Calculated properties

HgZn3S4 in P3m1, +1.5% biaxial strain in the (0001) plane, other dimensions held by PBE => calculated band gap 0.8 eV
SnHfSi2O8 in Pmmm by MACE-MPA-0 (machine-learned potential) => E_f -2.5 eV/atom
GaH₆LiPd in P-31c by PET-MAD-S 1.6 (machine-learned potential) => Voigt–Reuss–Hill shear modulus 28.91 GPa, polycrystalline Young's modulus (Hill) 74.33 GPa, c11 92.46 GPa, c12 53.33 GPa, c13 32.88 GPa, c33 98.05 GPa
GaInS₂ in P-6m2, +3% biaxial strain in the (0001) plane by PBE+D3(BJ) => (0001) out-of-plane strain -1.841 %
N₃NbTiV in P3m1, -1.6% biaxial strain in the (11-20) plane by CHGNet 0.3.0 (machine-learned potential) => strain energy 5.714 meV atom⁻¹, mean biaxial stress (tension positive) -5.579 GPa
AgCo2 in P-3m1 by vdW-DF-cx => E_f 0.3 eV/atom
BeP₂SSc₂ in P-6m2 by r²SCAN => minimum optical phonon frequency ω_min at the Γ point (imaginary modes negative) 39.22 cm-1
CoFe₃NiPd in Cm, +2.4% uniaxial strain along [001], other dimensions held by PBEsol => ⟨dNN⟩ 2.510 Å, minimum distance from Ni to its nearest neighbors 2.503 Å, maximum distance from Ni to its first-shell neighbors 2.700 Å
Al2O3 in Pna21 by rigid-ion Morse (force field) => volume 9 Å³ per atom [measured: volume = 9.03 Å³/atom (diffraction)]
FeAsS in P21/c, +1% biaxial strain in the (100) plane by PET-MAD-S 1.6 (machine-learned potential) => volume 14 Å³ per atom [measured: unstrained FeAsS (P21/c): volume = 14.62 Å³/atom (diffraction)]
Ni2AsCl in P4mm by LDA => volume 16 Å³ per atom
titania in P4₂/mnm, on the lattice of SnO2 by rigid-ion Morse (force field) => c44 54.81 GPa, isotropic Poisson ratio (VRH) 0.246, aggregate compressional wave velocity VP 7.297 km s⁻¹, polycrystalline transverse sound velocity 4.237 km s⁻¹, θD from the mean sound velocity 612.0 K [measured: unstrained TiO2 (P42/mnm): C44 = 124 GPa; unstrained TiO2 (rutile, P42/mnm): Poisson's ratio = 0.28, longitudinal speed of sound = 9.2 km/s (single crystal, 298 K, Hill average from single-crystal constants, Brillouin scattering), transverse speed of sound = 5.04 km/s (isotropic polycrystalline average), Debye temperature = 760 K]
Cu2PdSn in P21/m, +0.5% biaxial strain in the (001) plane by r²SCAN => maximum distance from Pd to its first-shell neighbors 2.891 Å, (001) out-of-plane strain -0.585 %
ClIn₂P in P-6m2, at 6 GPa by rev-vdW-DF2 => cell parameter a 3.762 Å, unit-cell parameter c 16.62 Å, crystallographic density Dx 4.827 g/cm^3, ⟨dNN⟩ 2.606 Å, minimum distance from In to its nearest neighbors 2.460 Å, maximum distance from In to its first-shell neighbors 2.752 Å
potassium lutetium sulfide in R-3m, -1.5% biaxial strain in the (10-10) plane by r²SCAN => strain energy 3.732 meV atom⁻¹, mean biaxial stress (tension positive) -1.650 GPa
calcium titanium oxide in P4mm by r²SCAN => volume 12 Å³ per atom [measured: CaTiO3 (Pnma): volume = 11.18 Å³/atom (diffraction)]
AlAsBSb in R3m by SevenNet-l3i5 (machine-learned potential) => E_f 0.0 eV/atom
O₆PbSr₂Ti in P4/mmm by PBE => Voigt–Reuss–Hill shear modulus 75.71 GPa, polycrystalline Young's modulus (Hill) 190.9 GPa, c11 253.1 GPa, c12 76.02 GPa, c13 72.18 GPa
NaNbS₂ in P6₃/mmc, -3% biaxial strain in the (10-10) plane by PBEsol => harmonic mean of the directional hole effective masses 0.607 m_0, strain energy 18.12 meV atom⁻¹, mean biaxial stress (tension positive) -5.746 GPa
Mo₃S₆Te₂W in Imm2, -3% biaxial strain in the (010) plane by PET-OMAD-S+D3(BJ) (machine-learned potential) => strain energy 25.53 meV atom⁻¹, mean biaxial stress (tension positive) -7.960 GPa
Ge₃N₈Si₃ in Imm2, +0.75% shear strain between [001] and [010] by PBE+D3 => harmonic mean of the directional hole effective masses 0.779 m_0
VNbN2 in P321 by PBEsol => D(E) averaged from about 0.4 eV below to about 0.4 eV above EF 0.252 states/eV per atom
CoNi₂Pt in P2/m by PBE => E_f 0.0 eV/atom
Cd3In2SiO8 in Cm by SevenNet-0 (machine-learned potential) => minimum optical phonon frequency ω_min at the Γ point (imaginary modes negative) -316.1 cm-1